Computed values

Compound & Space group & Case & Theory & Remark & Theoretical energy gap [eV] & measured \\
\hline
SrGeP2O8 & No. 12 & - & CAM-B3LYP & - & 9.75 & - \\
SrCaPI & No. 160 & lattice fixed to that of SrCaAsI & HSE12s & - & 2.48 & - \\
zinc-blende AlP & F-43m & +4.5% shear strain between [110] and [001] & HSE06 & - & 2.06 & unstrained AlP (F-43m): band gap = 2.45 eV (300 K) \\
NbRu4Zn2Ge & P4/mmm & - & HSE06 & - & 0.00 & - \\
Ba2BiNbO6 & No. 12 & under uniaxial strain of +0.8% in the [001] direction & revM06 & - & 4.92 & Ba2BiNbO6 (double perovskite, R-3): band gap = 2.8 eV (film, 300 K, UV-vis-NIR absorption) \\
La4SnSe3 & No. 139 & [100] axis strained by +1.6%, remaining dimensions unchanged & HSE06 & - & 0.00 & - \\
In3P2Sb & No. 119 & pressure: 3 GPa & PBEsol+D3(BJ) & doubtful: the gap is so narrow that the bands may be crossed or inverted & 0.02 & - \\
Ti4CO & No. 10 & - & HSE06 & - & 0.00 & - \\
ScAlN2 & No. 115 & -1% equibiaxial strain in (110) & HSE06 & - & 3.29 & - \\
NbB4 & No. 194 & - & SCAN & - & 0.00 & - \\
LaAuO & No. 129 & - & B3LYP & - & 0.97 & - \\
Ni2AuGa & No. 123 & +2.4% equibiaxial strain in (001) & HSE12s & - & 0.00 & - \\
K3NaS4O10 & No. 6 & - & HSE06 & - & 4.66 & - \\
Ge2Sn3 & No. 160 & (0001) in-plane biaxial strain of +4.5%, no out-of-plane cell relaxation & LC-ωPBE & - & 2.97 & - \\
CaBr2 & No. 166 & lattice fixed to that of CaCl2 & TASK & - & 5.50 & - \\
Cs2Sb2STe2Se & No. 1 & lattice fixed to that of Rb2Sb2STe2Se & r²SCAN & - & 1.46 & - \\
MgZr3N & Pmmm & -2.4% biaxial strain in the (100) plane & optB88-vdW & - & 0.00 & - \\
Ta2B & No. 160 & - & HSE06 & - & 0.00 & Ta2B (C16 (Al2Cu type), I4/mcm): band gap = 0 eV (a metal, no gap) \\
Ba2PbSrO4 & No. 65 & - & LDA & - & 2.41 & - \\
In2O3 & No. 60 & - & HSE06 & - & 2.50 & In2O3 (Ia-3): band gap = 2.93 eV (single crystal, photoelectron spectroscopy) \\
K2SnMg2Te4 & No. 12 & lattice fixed to that of Tl2SnMg2Te4 & GGA-PBEsol & - & 0.91 & - \\
RbVCl3 & P63/mmc & - & HSE06 & not the ground state & 3.17 & - \\
TiAs & P63/mmc & +3% uniaxial strain along [11-20] & HSE06 & - & 0.00 & - \\
LaY2NO2 & P-3m1 & on the lattice of LaSc2NO2 & GGA-PBEsol & - & 0.00 & - \\